Computed values

WC run on PtAuMg₆ (space group P6̄m2) finished: average volume per atom = 18.2 Å³/atom
SevenNet-0 (machine-learned potential) run on In₄GaAs₅ (space group Imm2) finished: average volume per atom = 28.4 Å³/atom
MACE-MPA-0 (machine-learned potential) run on costibite cobalt antimony sulfide finished: average volume per atom = 17.1 Å³/atom; vs experiment: volume = 17.15 Å³/atom (diffraction)
PBEsol run on Cu₃TaTeSe₃ (space group R3m) finished: average volume per atom = 22.8 Å³/atom
PBE run on RhCo₂ (space group P3̄m1) finished: average volume per atom = 12.2 Å³/atom
PBEsol run on LiCrF₄ (space group P2/m) finished: average volume per atom = 10.7 Å³/atom
rSCAN run on diamond (carbon) finished: average volume per atom = 5.6 Å³/atom; vs experiment: volume = 5.67 Å³/atom (323 K, diffraction)
SevenNet-l3i5 (machine-learned potential) run on NiCu2 (space group I4/mmm) finished: average volume per atom = 11.4 Å³/atom
PBEsol run on Si2GeN4 (space group P21/m) finished: average volume per atom = 11.1 Å³/atom
PET-MAD-S 1.6 (machine-learned potential) run on CdHg4STe4 (space group Cm) finished: average volume per atom = 33.4 Å³/atom
PET-OMAD-S (machine-learned potential) run on γ-Y2Si2O7 (space group P21/c) finished: average volume per atom = 12.8 Å³/atom; vs experiment: Y2Si2O7 (C2/m): volume = 12.92 Å³/atom (280 K, diffraction)
PET-MAD-S 1.6 (machine-learned potential) run on Mg₃Zn₅Te₈ (space group Cm) finished: average volume per atom = 30.4 Å³/atom
EAM (force field) run on Fe₃Mo (space group Fm3̄m) finished: average volume per atom = 12.5 Å³/atom
PBE run on corundum-type gallium(III) oxide finished: average volume per atom = 10.1 Å³/atom; vs experiment: Ga2O3 (C2/m): volume = 10.44 Å³/atom (273 K, diffraction)
revPBE run on Cd₂SeS (space group P4̄m2) finished: average volume per atom = 28.5 Å³/atom
PET-OMat-S (machine-learned potential) run on dibarium silicide (space group Fm3̄m) finished: average volume per atom = 43.3 Å³/atom